Calculated properties

Q: What does rVV10 give for Li₂HfCl₆ (space group P3̄1m, No. 162)?
A: The theoretical bandgap energy is 3.9 eV.

Q: What does r²SCAN give for Mg2SiO4 (space group Cmc21) (+1.2% biaxial strain in the (001) plane)?
A: The wavenumber of the lowest-lying optical phonon at the Brillouin zone centre (negative if imaginary) is 98.37 cm-1, the mean electronic dielectric constant ε_∞ is 3.100 and the long-wavelength index of refraction (isotropic average) is 1.761.
In the lab, unstrained Mg2SiO4 (forsterite, Pnma) shows a refractive index of 1.66 (at 589 nm).

Q: What does RS-DDH give for KSrRhF₆ (space group P312, No. 149) (+1.5% biaxial strain in the (11-20) plane)?
A: The theoretical E_g^dir is 7.388 eV.

Task: estimate the HISS result for D022 VAl3 (space group I4/mmm) (+0.5% biaxial strain in the (110) plane).
Answer: wavenumber of the lowest-lying optical phonon at the Brillouin zone centre (negative if imaginary) 231.9 cm-1

Task: estimate the r²SCAN result for Sc₂InYN₄ (space group C2/m, No. 12).
Answer: V/N 13 Å³ per atom

Q: What does LDA give for Mg2Zn3Se4Te (space group R3m) (-3.6% uniaxial strain along [1-100], other dimensions held)?
A: The theoretical bandgap energy is 0.3 eV.

Q: What does SOGGA give for ZnHg2S3 (space group Cc) (remark: doubtful: it includes the strain energy of another functional's geometry)?
A: The ΔE_f is -0.4 eV/atom.

Q: What does HISS give for ThCr2Si2-type BaRu₂As₂ (space group I4/mmm, No. 139)?
A: The theoretical bandgap energy is 0.0 eV.
As measured, it has a band gap of 0 eV (a metal, no gap).

Task: estimate the r²SCAN result for Rb₂TlGaSe₆ (space group Cm, No. 8) (on the lattice of K2TlGaSe6) (remark: without LO-TO splitting).
Answer: highest phonon wavenumber at q = 0 (without LO–TO splitting) 207 cm-1

Q: What does HSE give for Ta₂V₂CN₃ (space group Pmm2, No. 25)?
A: The theoretical bandgap energy is 0.0 eV.

Q: What does HSE give for GaAl₂P₂N (space group Imm2, No. 44)?
A: The theoretical E_g^dir is 1.635 eV.

Task: estimate the r²SCAN result for Cs₂InGaSe₄ (space group C2, No. 5).
Answer: ΔE_f -1.1 eV/atom